[r²SCAN] Ag2V3TiZr6 (space group Cmmm) (remark: doubtful): net magnetic moment = 0.4 μB/atom
[PBEsol+SOC] FeCo2Ga (space group Fm-3m), at 1.5 GPa: net magnetic moment = 1.2 μB/atom; vs lab value: FeCo2Ga (Fm-3m) at ambient pressure: saturation moment per atom 1.26 μB